First-principles data

We ran DFT (r2SCAN) on the (100) surface plane of titanium nickel germanide (TiNiGe₂) [Pmn2₁] (film thickness 7.7 Å) and found that its surface energy γ is 1.2 J m⁻².
When the (010) surface plane of Li-Bi compound LiBi₂ [Cmcm] (film thickness 22.9 Å) is calculated with MACE-MPA-0 (machine-learned potential), the surface energy γ is 0.5 J m⁻².
When C₃Si(11-20) surface [R3m] (film thickness 5.7 Å) is calculated with PBE0@PBE, the VBM depth below vacuum is 5.9 eV.
We ran r2SCAN+rVV10 on a thin film exposing the (100) face of ordered PtGe₀.₅Si₀.₅ (film thickness ca. 10 Å, Miller indices {110} in the underlying tetragonal lattice, Pb substitution at the outermost Ge positions) and found that its work function φ is 3.9 eV.
When ordered Hg₀.₈Zn₀.₂Te(11-20) surface [R3m] (film thickness 6.8 Å) is calculated with PET-OMat-S+D3(BJ) (machine-learned potential), the surface energy γ is 0.3 J m⁻².
We ran DFT (LDA) on a neutral Zr vacancy in zirconium nitride (ZrN) [P6₃/mmc] (36-atom simulation cell, N-rich chemical potentials) (remark: doubtful: it includes the strain energy of another functional's geometry) and found that its E_f is 0.8 eV.
We ran DFT (PBEsol) on SnSiGe2O8 [P-1] and found that its reciprocal of the direction-averaged inverse hole effective mass is 1.330 m₀, its G_VRH is 131.2 GPa, its Young's modulus (Voigt–Reuss–Hill average) is 331.2 GPa, its max. Γ phonon freq. (computed cell) is 818.7 cm⁻¹, its enthalpy of mixing ΔH_mix from the C2/m end members SnSi₃O₈ and SnGe₃O₈ is 9.754 meV/atom and its Poisson's ratio (Hill) is 0.263.
We ran DFT (PBEsol) on ordered Cs₁.₅K₀.₅Ag₂TiTe₄ [Amm2] and found that its atomic volume is 34 Å^3/atom.
We ran rev-vdW-DF2 on ordered Sn₀.₅Ge₀.₅S₀.₅Se₀.₅ [Pm] and found that its atomic volume is 24 Å^3/atom.
When the (11-20) surface plane of Ru-Co-Ni compound RuCoNi [P3m1] (film thickness 5.1 Å) is calculated with DFT (PBEsol), the magnetic moment per atom is 0.7 μ_B/atom.
When an isolated sheet of Sn₃SSe₅ is calculated with hybrid DFT (HSE06) (remark: doubtful), the VBM depth below vacuum is 6.5 eV.
When a neutral O vacancy (site 2 of 4) in Mg5ZnO6 [Cmmm] (24-atom cell, from the pure elements) is calculated with DFT (PBEsol), the E_f is 6.9 eV.
We ran DFT (LDA) on 3R-NiAgO₂ [R-3m] and found that its D(E) averaged from about 0.4 eV below to about 0.4 eV above EF is 0.539 states/eV per atom, its DOS spin polarization near EF is 51.01 % and its max. atomic spin moment ms is 0.570 μ_B. Measurements on NiAgO2 (2H delafossite, charge-ordered tripled cell, P6322) find an ordered moment of 1.552 μB (for Ni, 4 K, neutron powder diffraction).
When a C substitutional on N in wurtzite AlN (1/24 substitution) is calculated with DFT (LDA), the total magnetization of the cell is 0.999 μ_B and the max. atomic spin moment ms is 0.268 μ_B.
When a neutral Si vacancy in Ti3Co3GeSi2 [P31m] (27-atom cell) is calculated with DFT (PBE), the mean outward relaxation of the nearest neighbours around the defect is -0.110 Å and the maximum change in position of a host atom is 0.216 Å.
We ran PET-OMat-S (machine-learned potential) on a neutral Mo interstitial in Mo4S3Te5 [Pm] (24-atom cell, from the pure elements) (remark: doubtful: it includes the strain energy of another functional's geometry) and found that its E_f is 3.3 eV.
When h-BN-type MgO(10-10) surface (film thickness 18.3 Å) is calculated with hybrid DFT (HSE06), the calculated electronic band gap is 4.5 eV. In experiments on bulk MgO (Fm-3m), the band gap is 7.8 eV (direct).
We ran DFT (r2SCAN) on Heusler SnCo₂Ti(110) surface [Fm-3m] (film thickness 8.5 Å) (remark: doubtful) and found that its work function φ is 4.4 eV.
We ran DFT (r2SCAN) on a neutral Al vacancy in WZ AlAs (72-atom host supercell) and found that its mean outward relaxation of the nearest neighbours around the defect is -0.053 Å and its maximum change in position of a host atom is 0.088 Å.
We ran DFT (LDA) on the (110) surface of L10 NiPt [P4/mmm] (7.7 Å film) (remark: doubtful: it includes the strain energy of another functional's geometry) and found that its surface energy γ is 2.9 J m⁻².
When a neutral Sn-on-Pt antisite in Sn2PtS6 [P-3m1] (36-atom cell, from the pure elements) is calculated with SCAN (remark: doubtful: it includes the strain energy of another functional's geometry), the E_f is 0.2 eV.
When a neutral Li interstitial in cubic BaF₂ (24-atom host supercell) is calculated with DFT (PBEsol) (remark: doubtful), the total magnetization of the cell is 0.185 μ_B and the max. atomic spin moment ms is 0.004 μ_B.
When the (110) surface of WAlAs [I4mm] (9.3 Å film) is calculated with DFT (PBEsol), the work function φ is 4.2 eV.
When the Y-Ag-Au-Mg compound Y₃Ag₂AuMg₃ [Amm2] is calculated with r2SCAN+rVV10, the D(E) averaged from about 0.4 eV below to about 0.4 eV above EF is 0.810 states/eV per atom.
We ran DFT (PBEsol) on a neutral Si-on-Ge antisite (site 1 of 3) in Si₂CGe [P3m1] (36-atom supercell, referenced to the pure elements) (remark: doubtful: it includes the strain energy of another functional's geometry) and found that its E_f is -0.2 eV.
We ran HSE06@PBE on a neutral S vacancy (site 2 of 4) in ordered W₀.₇₅Mo₀.₂₅S₂ [P-6m2] (48-atom host supercell) and found that its calculated largest eigenvalue gap in the neighborhood of the Fermi level is 0.933 eV and its calculated occupied-unoccupied gap is 0.933 eV. Experimentally, W0.75Mo0.25S2 (alloy, P63/mmc) has a band gap of 2.27 eV (1 layer, 300 K, scanning tunnelling spectroscopy).
We ran DFT (LDA) on a neutral Sb vacancy in InAlNSb [R3m] (28-atom cell, from the pure elements) (remark: doubtful: it includes the strain energy of another functional's geometry) and found that its E_f is 1.2 eV.
We ran HSE06+D3(BJ)-ATM on a F substitutional on O in Ba₃BAsO₃ [P6₃/mmc] (16.7% F substitution) and found that its calculated largest eigenvalue gap in the neighborhood of the Fermi level is 2.035 eV and its calculated occupied-unoccupied gap is 0.000 eV.
We ran DFT (LDA) on a neutral Sn vacancy (next to 4 Sn) in Ge2Sn3 [C2/m] (30-atom cell, Sn-rich) (remark: doubtful: it includes the strain energy of another functional's geometry) and found that its E_f is 1.6 eV.
We ran revTPSS on Al5P4As [I-4] (remark: doubtful: it includes the strain energy of another functional's geometry) and found that its E_form is -0.6 eV/atom.
We ran PET-MAD-S 1.6 (machine-learned potential) on WTaGe₂Si₂ [Amm2] and found that its E_form is -0.1 eV/atom.
We ran LAK on ThSiO4 [I41/amd] and found that its atomic volume is 14 Å^3/atom. Experimentally, ThSiO4 (I41/amd) has a volume of 13.45 Å³/atom (diffraction).